First-principles data

| Formula | Space group | Case | observed | Functional | Remark | Result |
|---|---|---|---|---|---|---|
| Pt₃Ag₂ | I4/mmm | - | - | SevenNet-l3i5 (machine-learned potential) | - | V/N 16.5 Å³/atom |
| CuI₃ | P1̄ | neutral O interstitial (Oᵢ), 32-atom cell | - | r2SCAN | - | DOS within ~0.4 eV of E_F 0.502 states/eV per atom |
| Zr2Co3Si5 | C2/c | neutral Co-on-Si antisite (site 2 of 3), 40-atom cell | - | PBEsol | - | DOS within ~0.4 eV of E_F 0.478 states/eV per atom; spin polarisation of the electronic states near the Fermi level 0.19 %; cell spin magnetic moment 0.925 Bohr magnetons; highest spin moment of any atom 0.304 Bohr magnetons |
| KCdCO₃F | P6̄c2 | N on the O site (NO), 1 in 18 | undoped KCdCO3F (P-6m2): optical gap = 5.46 eV (powder, UV-vis diffuse reflectance) | r2SCAN | - | calculated largest eigenvalue gap in the neighborhood of the Fermi level 1.845 eV; calculated occupied-unoccupied gap 1.845 eV |
| Ti₂Fe (1 1 0) | I4/mmm | 10.4 Å film | - | MACE-MPA-0 (machine-learned potential) | - | specific surface energy 1.91 J/m² |
| KHgTlTe | F4̄3m | As on the Te site (AsTe), 1 in 8 | - | r2SCAN | - | substitution energy 2.20 eV |
| NaSi3Ge3 | Cmc21 | - | - | r2SCAN | - | DOS within ~0.4 eV of E_F 0.239 states/eV per atom; maximum phonon frequency at Γ (simulation cell) 434.9 cm^-1 |
| K2Pd3Se4 | Fddd | neutral Pd-on-Se antisite, 36-atom cell | - | r2SCAN+D3(BJ)-ATM | - | calculated largest eigenvalue gap in the neighborhood of the Fermi level 0.889 eV; calculated occupied-unoccupied gap 0.889 eV |
| Pt₃AuSb₈ (0001) | R3̄ | 3.8 Å film | - | PBEsol | doubtful | DOS within ~0.2 eV of E_F 0.453 states/eV per atom |
| CaY₄Rh₅ | P4/mmm | - | - | MS-B86bl | doubtful: it includes the strain energy of another functional's geometry | formation energy -0.70 eV/atom |
| Cu₄Al₂InBS₈ | C2 | - | - | HSE06 | - | calculated electronic band gap 2.69 eV |
| Pt₅Cu₃ | R3̄m | - | - | HSE06 | - | DOS within ~0.4 eV of E_F 0.447 states/eV per atom; Hill-averaged shear modulus G_H 83.84 GPa; VRH Young's modulus 223.4 GPa; elastic modulus C11 379.7 GPa; elastic modulus C12 151.9 GPa; elastic modulus C13 147.7 GPa |
| ZrS₂ | R3̄m | - | ZrS2 (P-3m1): band gap = 1.78 eV (single crystal, optical absorption) | TPSSh | doubtful: the step to a band edge, which was taken from another method's bands, may not hold here | calculated electronic band gap 1.55 eV |
| TiSn₃SAsSe₆ | Cm | far pair | - | rVV10 | - | a-axis length 14.14 Å; cell length b 7.863 Å; unit-cell edge length c 12.76 Å; minimum As–As separation 4.709 Å |
| Mo₆SnPb | Pm3̄ | - | - | LDA | - | DOS within ~0.4 eV of E_F 0.608 states/eV per atom |
| BaIn₂Ir₄Sn₄ (1 0 0) | I4̄2m | 10.6 Å film | - | HSE06 | - | work function Φ 4.18 eV |
| ZrSnPt3Se10 | P3m1 | As substituting for Se (site 7 of 10), 1 in 30 | - | HSE06+D3(BJ) | - | DOS within ~0.4 eV of E_F 0.115 states/eV per atom |
| InGaAlSb₃ | Cm | - | - | HSE06 | - | calculated largest eigenvalue gap in the neighborhood of the Fermi level 1.074 eV; calculated occupied-unoccupied gap 1.074 eV |
| SrCa₂Au₃ (1 0 1) | P4/mmm | 6.9 Å film | - | rev-vdW-DF2 | - | DOS within ~0.2 eV of E_F 0.551 states/eV per atom |
| Pt₃Ag₅ | P4/mmm | Cd on the Ag site (CdAg) (site 2 of 3), 1 in 20 | - | PBEsol | - | substitution energy -0.57 eV |
| Ni3Si | Pm-3m | Ir substituting for Si, 1 in 8 | - | TASK | - | DOS within ~0.4 eV of E_F 0.850 states/eV per atom |
| Fe3Ni | R-3m | - | - | r2SCAN | - | DOS within ~0.2 eV of E_F 0.546 states/eV per atom; average electron speed at the Fermi level 4.728 10⁵ m/s; spin polarisation of the electronic states near the Fermi level -51.77 %; highest spin moment of any atom 2.863 Bohr magnetons |
| Ti₄Mo₄C₃N₅ | P3m1 | B on the N site (BN) (site 3 of 5), 20% B | - | r2SCAN | - | a-axis length 2.956 Å; unit-cell edge length c 21.91 Å; mean distance between the dopant and its 6 nearest neighbours 2.243 Å; change in average atomic volume 2.557 % |
| Ag₂CuSnSe₄ (1 0 0) | I4̄ | 11.7 Å film | - | PBEsol | - | work function Φ 5.08 eV |
| MgSc₅Se₆ (0 1 0) | C2/m | 17.2 Å film | - | r2SCAN+D3(BJ)-ATM | - | DOS within ~0.2 eV of E_F 0.544 states/eV per atom |
| Zr2Co2Al | P4/mbm | neutral O interstitial, 30-atom cell | - | r2SCAN | - | DOS within ~0.4 eV of E_F 0.795 states/eV per atom |
| MnCu₃Al₄ | P4/mmm | neutral vacant Mn site (VMn), 32-atom cell | - | PBEsol | - | DOS within ~0.4 eV of E_F 0.404 states/eV per atom; spin polarisation of the electronic states near the Fermi level -25.05 %; cell spin magnetic moment 3.934 Bohr magnetons; highest spin moment of any atom 2.116 Bohr magnetons |
| Ni₈Ge | I4/mmm | - | - | PBEsol | doubtful: the average over energy may be far from the value at the Fermi level itself, and can even change the other way | spin polarisation of the electronic states near the Fermi level -30.90 % |
| SrLa₂S₂F₄ (1 0 0) | I4/mmm | 4.0 Å film | - | r2SCAN+SOC | - | ionization potential (IP) 5.77 eV |
| ordered Sn₀.₄₃₇₅Ge₀.₅₆₂₅ | Cm | neutral vacant Sn site (VSn) (site 4 of 7), 48-atom cell | - | r2SCAN | - | mean outward relaxation of the nearest neighbours around the defect -0.438 Å; greatest distance moved by any host atom 0.500 Å |
| Co₂ZrSi₂ | I4/mmm | Bi on the Zr site (BiZr), 1 in 5 | - | PBEsol | - | substitution energy 4.48 eV |
| ZnAl₂SeTe₃ | P1 | neutral Se-on-Al antisite (SeAl) (site 1 of 2), 35-atom cell, from the pure elements | - | PET-OMat-S (machine-learned potential) | - | formation energy E_f 2.80 eV |